Computed values

When BaSeP2O8 [C2/m] is calculated with HSE06, the computed smallest direct gap is 4.546 eV. Measurements on unstrained BaO (Fm-3m) find a band gap of 4.2 eV (single crystal). When NiAs-type BaO [P63/mmc] (-2% biaxial strain in the (10-10) plane) is calculated with HLE16, the computed band gap is 3.7 eV. When orthorhombic GeSiCSn [I2$_1$2$_1$2$_1$, no. 24] (+2% strain along [010], no Poisson relaxation) is calculated with HSEsol, the computed band gap is 1.0 eV. When orthorhombic CO$_2$ [Pnma, no. 62] is calculated with r²SCAN+D3(BJ), the mean electron mass is 0.75 m_e. When orthorhombic Li$_{12}$As$_2$BiP [Imm2, no. 44] is calculated with PBEsol+D3(BJ) (remark: doubtful: the gap is so narrow that the bands may be inverted), the hole mass (harmonic mean over directions) is 0.378 m_e. We ran MACE-MPA-0 (machine-learned potential) on cubic NiAu [Pm$\bar{3}$m, no. 221] and found that its volume is 14 Å³/atom. We ran evGW0@r²SCAN on tetragonal Ag$_2$InGaS$_4$ [I$\bar{4}$2m, no. 121] and found that its computed smallest direct gap is 1.566 eV. We ran optPBE-vdW on MnP-type PdGe [Pnma] (at 7.5 GPa) and found that its computed band gap is 0.0 eV. When triclinic TaNbS$_4$ [P1, no. 1] is calculated with SevenNet-0 (machine-learned potential) (remark: doubtful: it includes the strain energy of another functional's geometry), the energy of formation is -1.0 eV/atom. When TiNbMo6 [P4/mmm] is calculated with MACE-MPA-0 (machine-learned potential), the bulk modulus is 266 GPa. We ran r2SCAN on trigonal BaLaO$_6$I [P312, no. 149] and found that its volume is 18 Å³/atom. When Pt3PdS8 [R-3m] is calculated with r²SCAN+D3(BJ), the mean electron mass is 0.37 m_e. When cubic CrRuFeAl [F$\bar{4}$3m, no. 216] is calculated with PBEsol (remark: doubtful: two programs disagree under PBEsol), the extinction coefficient at 589 nm is 4.900 and the extinction coefficient at 193 nm is 1.822. Experiment gives unstrained TiPdGe (P-62m) a volume of 15.52 Å³/atom (293 K, diffraction). When hexagonal TiPdGe [P$\bar{6}$2m, no. 189] (+0.8% [0001] uniaxial strain) is calculated with PBEsol, the volume is 15 Å³/atom. When orthorhombic Mn$_4$GaZn [Cmmm, no. 65] is calculated with r2SCAN (remark: doubtful), the lattice constant b is 8.866 Å. When trigonal V$_6$Pb$_2$O [P$\bar{3}$m1, no. 164] is calculated with PBEsol, the energy of formation is -0.3 eV/atom. When tetragonal Y$_3$Sc$_2$Al$_2$N$_7$ [I4/mmm, no. 139] is calculated with r2SCAN, the density is 4.907 g/cm³, the mean distance to the nearest neighbour is 2.139 Å, the lattice constant a is 3.297 Å, the lattice constant c is 31.67 Å and the mean distance from the Al site to its 6 nearest neighbours is 2.259 Å. We ran GFN1-xTB (tight binding) on orthorhombic GaAl$_3$P$_2$As$_2$ [Amm2, no. 38] (-1.6% equibiaxial strain in (010)) and found that its volume is 21 Å³/atom. When orthorhombic Y$_2$Sc$_2$BiTe$_3$ [Cmmm, no. 65] is calculated with HSE06, the energy of formation is -1.3 eV/atom. When tetragonal WO$_3$ [P$\bar{4}$2$_1$m, no. 113] (shear strain of +1.5% between the [110] and [001] directions) is calculated with r2SCAN, the mean distance to the nearest neighbour is 1.798 Å, the shortest distance from O to its first shell of neighbours is 1.776 Å and the longest distance from O to its first shell of neighbours is 2.014 Å. We ran PET-OMat-S (machine-learned potential) on monoclinic Hf$_2$Ti$_4$NiSb [Pm, no. 6] and found that its energy of formation is -0.2 eV/atom. When cubic CoFe$_7$ [Fm$\bar{3}$m, no. 225] is calculated with PBEsol (remark: doubtful), the net moment is 0.4 μB/atom. As measured, unstrained TiC (Fm-3m) has a volume of 10.13 Å³/atom (diffraction). We ran r2SCAN on B1 TiC (+1% [110] uniaxial strain) and found that its volume is 10 Å³/atom. We ran r2SCAN on orthorhombic TaIrCo$_2$ [Amm2, no. 38] and found that its density is 15.74 g/cm³, its mean distance to the nearest neighbour is 2.556 Å, its lattice constant a is 4.232 Å, its lattice constant b is 5.343 Å, its lattice constant c is 9.165 Å and its mean distance from the Ta site to its 12 nearest neighbours is 2.654 Å.